DFT results

- InIr2W (space group P4/mmm): OFR2 mean atomic volume 15.7 Å^3/atom
- Mo2V (space group P-3m1): r2SCAN (ρλ)_ab 8.450 10⁻¹⁶ Ω m², (ρλ)_c 6.576 10⁻¹⁶ Ω m²
- CuPt-type AgPt: PBEsol lowest zone-center optical phonon frequency (negative if imaginary) 80.21 cm^-1
- PtTa4 (space group Fmmm): PBEsol (remark: without LO-TO splitting) highest optical phonon frequency at Γ 175 cm^-1
- Sn3VS5Se3 (space group Pm): rVV10 (remark: without LO-TO splitting) highest optical phonon frequency at Γ 345 cm^-1
- W2RuN (space group P-6m2): PET-OMat-S (machine-learned potential) formation energy from the elements -0.10 eV/atom
- Hf2Ge (space group I4/mcm): HSE12s calculated E_g 0.00 eV [measured: band gap 0 eV (metallic, no gap)]
- MgPt3 (space group Cmmm): HSE06 shear sound speed (polycrystalline) 2.176 km s⁻¹, Debye temperature derived from elastic moduli 293.6 K
- PoAlGaS4 (space group I-4): HSE06 calculated direct band gap 2.904 eV
- ordered In0.5Al1.5PBi (space group Amm2): GAM formation energy from the elements 0.40 eV/atom
- ordered Cs0.5Rb0.5LiSe (space group P4mm): SG4 lowest zone-center optical phonon frequency (negative if imaginary) 60.91 cm^-1, average electronic part of the relative permittivity 4.412, zero-frequency electronic refractive index (directional average) 2.101, refractive index difference n_e − n_o -0.072
- ZnSiN2 (space group R3m): PBE0 calculated direct band gap 2.820 eV
- AlBAs2 (space group P-4m2): PBEsol mean atomic volume 18.0 Å^3/atom
- Sn2ZnPb3S6 (space group C2/m): SevenNet-l3i5 (machine-learned potential) isotropic shear modulus μ (Hill approximation) 11.29 GPa, Young's modulus E in the Hill approximation 28.62 GPa, VRH Poisson's ratio 0.267, longitudinal wave speed c_L in a polycrystal 2.443 km s⁻¹, shear sound speed (polycrystalline) 1.377 km s⁻¹, Debye temperature derived from elastic moduli 154.1 K
- Li3Ca2 (space group P-3m1): HISS calculated E_g 0.00 eV
- AlYLi2O4 (space group I-42m): r2SCAN reciprocal of the direction-averaged inverse hole effective mass 2.201 m₀